* pyrophanite (MnTiO3) (R-3), -3% biaxial strain in the (0001) plane: r²SCAN ε_⊥ (normal to the (0001) plane) 2.733 %
* orthorhombic Ti3SrBa2O9 (Cmmm): rigid-ion Morse (force field) G_H 89.33 GPa, E_Hill 226.9 GPa
* monoclinic Ge2HfN4 (Pm), +1.5% equibiaxial strain in (010): GGA-PBE (remark: doubtful) reciprocal of the direction-averaged inverse hole effective mass 1.285 m₀
* rhombohedral SnMn2FeO6 (R3): MACE-MPA-0 (machine-learned potential) (remark: not the ground state) second-order elastic constant C11 226.6 GPa, second-order elastic constant C12 158.4 GPa, second-order elastic constant C13 106.2 GPa, second-order elastic constant C33 228.8 GPa, second-order elastic constant C44 12.56 GPa
* orthorhombic Sn2In2Au (Aea2): GGA-PBE (remark: doubtful) density of states within about 0.2 eV of the Fermi energy 0.421 states/eV per atom
* trigonal ZnMgO2 (P3m1), P3m1 atomic arrangement with 50% mixed pairs: GGA-PBE average volume per atom 12.3 Å^3/atom
* rock-salt TlCl (Fm-3m): GGA-PBEsol (remark: without LO-TO splitting) highest optical phonon frequency at Γ 82 cm-1 [lab value: TlCl (Pm-3m): zone-centre TO phonon = 64 cm⁻¹ (far-infrared spectroscopy)]
* LaCuOSe (P4/nmm), +2% uniaxial strain along [100]: GGA-PBEsol minimum optical phonon frequency ω_min at the Γ point (imaginary modes negative) 43.27 cm-1, relative permittivity ε_r (electronic contribution, averaged over directions) 8.304, directionally averaged long-wavelength refractive index 2.882
* rhombohedral Ga3In2P5 (R3m): GGA-PBE electron effective mass 0.09 m₀
* Zn5Ga (P-6m2), -1.5% uniaxial strain along [1-100]: WC average volume per atom 14.3 Å^3/atom
* orthorhombic Hf2ZrPb3O9 (Cmm2): GGA-PBE calculated band gap E_g 2.21 eV
* tetragonal SnSiGe2 (I-42d), -3% equibiaxial strain in (001): BLYP strain energy per atom 15.34 meV atom⁻¹, average in-plane normal stress (+ tensile, − compressive) -3.109 GPa
* Mg2CdSnO4 (Pm), at 2 GPa: rev-vdW-DF2 reciprocal of the direction-averaged inverse hole effective mass 0.534 m₀
* cubic SmTe (Fm-3m): LDA lattice constant a 6.269 Å, mass density 7.493 g/cm3, mean nearest-neighbour distance 3.135 Å, minimum nearest-neighbour distance for Sm 3.135 Å [lab value: a = 6.594 Å (cubic), density = 6.4391 g/cm³ (NaCl type, powder, 300 K, X-ray diffraction)]
* orthorhombic TlAgTe (Pnma), +1.6% equibiaxial strain in (001): TASK (remark: doubtful) electron effective mass 0.24 m₀
* monoclinic Al2PAs (Cm), fixed Ga2PAs cell: GGA-PBE (remark: doubtful) electron effective mass 0.33 m₀
* CdHgZn2Te4 (Cm), +3% uniaxial strain along [010], other dimensions held: PBE+D3(BJ) (remark: doubtful: the gap is so narrow that the bands may be inverted) reciprocal of the direction-averaged inverse hole effective mass 0.077 m₀
* orthorhombic Ti2PbSrO6 (Pmm2): MACE-MPA-0 (machine-learned potential) minimum optical phonon frequency ω_min at the Γ point (imaginary modes negative) 67.32 cm-1
* tetragonal TaAlBa2Se6 (P4/mmm): PW91 (remark: doubtful: it includes the strain energy of another functional's geometry) enthalpy of formation -1.18 eV/atom
* hexagonal WNbTe4 (P-6m2), -2% equibiaxial strain in (0001): rev-vdW-DF2 density of states within about 0.2 eV of the Fermi energy 0.686 states/eV per atom, strain energy per atom 9.492 meV atom⁻¹, average in-plane normal stress (+ tensile, − compressive) -2.788 GPa
* rhombohedral B5P3As2 (R3m), uniaxially strained by +3% along [0001]: GFN1-xTB (tight binding) average volume per atom 12.7 Å^3/atom
* hexagonal GaInSe2 (P-6m2): PBE+D3(BJ) enthalpy of formation -0.51 eV/atom
* monoclinic Al2GaN2P (P21), uniaxial ε_[100] = +3%, ε_⊥ = 0: GGA-PBE mean nearest-neighbour distance 2.027 Å, distance from phosphorus to the closest atom in its first coordination shell 2.365 Å, distance from phosphorus to the furthest atom in its first coordination sphere 2.388 Å
* tetragonal SnRuSr2O6 (I4/m): GGA-PBE density of states within about 0.4 eV of the Fermi energy 0.351 states/eV per atom, spin polarisation in the vicinity of the Fermi level -87.10 %, maximum local spin moment 1.402 μ_B
* ZrW2TiSi4 (Pm), +1.5% shear strain between [010] and [001]: WC density of states within about 0.2 eV of the Fermi energy 0.638 states/eV per atom
* rhombohedral Al9Sr5 (R-3m), +2% equibiaxial strain in (0001): PET-OMAD-S (machine-learned potential) average volume per atom 25.3 Å^3/atom [lab value: unstrained Al9Sr5 (R-3m): volume = 25.47 Å³/atom (diffraction)]
* L12 Pt3In (Pm-3m), +1.6% biaxial strain in the (111) plane, other dimensions held: r²SCAN (remark: doubtful: it includes the strain energy of another functional's geometry) strain energy per atom -1.406 meV atom⁻¹
* Mn3Ni2Si (Fd-3m): GGA-PBEsol density of states within about 0.4 eV of the Fermi energy 0.759 states/eV per atom, spin polarisation in the vicinity of the Fermi level -23.84 %, maximum local spin moment 3.207 μ_B
* trigonal Cd3SSeTe (P3m1): SCAN enthalpy of formation -0.62 eV/atom
* hexagonal Al6CuNi (P-6m2): LDA average volume per atom 14.5 Å^3/atom
* orthorhombic FeSbO4 (Cmmm), uniaxially strained by +2.4% along [010]: MACE-MPA-0 (machine-learned potential) average volume per atom 11.8 Å^3/atom
* cubic Al3TiNi4 (Im-3m): GGA-PBEsol minimum optical phonon frequency ω_min at the Γ point (imaginary modes negative) 116.0 cm-1